DFT results

Experimentally, C12H12S4 (P21/c) at ambient pressure has a volume of 10.66 Å³/atom (296 K, diffraction). C₁₂H₁₂S₄ in #14 (at 4 GPa) was studied in r²SCAN+D3(BJ), where its V/N equals 8.5 A^3/atom.